crystal	symmetry	case	theory	result	lab value
gallium arsenate	P$\bar{4}$3n	-	HSE06 hybrid DFT	net moment 0.00 μB per atom	-
Li$_3$InN$_2$	Ia$\bar{3}$	-	r2SCAN meta-GGA	least direct gap in r2SCAN, from whose bands the model starts 1.70 eV	-
K$_2$AgAsBr$_6$	Fm$\bar{3}$m	-	r2SCAN+rVV10	net moment 0.00 μB per atom	-
SmSBr	P2$_1$/c	-	r2SCAN+rVV10	energy of formation -2.32 eV per atom	-
YP$_3$	R$\bar{3}$m	-	r2SCAN+rVV10	volume 21.6 Å³ per atom	-
Li$_3$Cu$_2$P$_2$	P$\bar{4}$m2	-	r2SCAN meta-GGA	least plasma energy over polarisations 4.38 eV; share of sunlight that a flat surface absorbs 50 %; plasmonic quality −ε1/ε2 at 633 nm 0.00; reflectance at 633 nm 3 %; transmittance of daylight through a film 10 nm thick 92 %; contrast of the reflectance between polarisations at 633 nm 0 points	-
mercurous sulfate	P2/c	start: r²SCAN	G₀W₀@r2SCAN	least direct gap by G0W0 from r2SCAN 4.91 eV; excess of the least direct gap over the band gap by G0W0 from r2SCAN 0.97 eV	-
scheelite-type thorium germanate	-	-	r2SCAN with independent particles and HSE06's gap, at 589 nm	refractive index at 589 nm 1.97	ThGeO4 (I41/amd): refractive index = 1.954 (at 589 nm, along c, polarizing microscope)
aluminum bromide	C2/m	-	r2SCAN+rVV10	energy of formation -1.25 eV per atom	AlBr3 (P21/c): formation enthalpy = -511 kJ/mol (298 K)
NaAlH4	I41/a	-	r2SCAN meta-GGA	bulk modulus 21 GPa	-
Zr$_4$TcOs$_3$	Im$\bar{3}$m	-	r2SCAN with the coupling to phonons	Sommerfeld coefficient γ in r2SCAN 5.08 mJ/(mol K²)	-
Hg$_3$TeO$_6$	Ia$\bar{3}$	-	r2SCAN meta-GGA	density 8.76 g/cm³; energy above competing phases -34 meV/atom; cohesive energy 2.78 eV/atom	-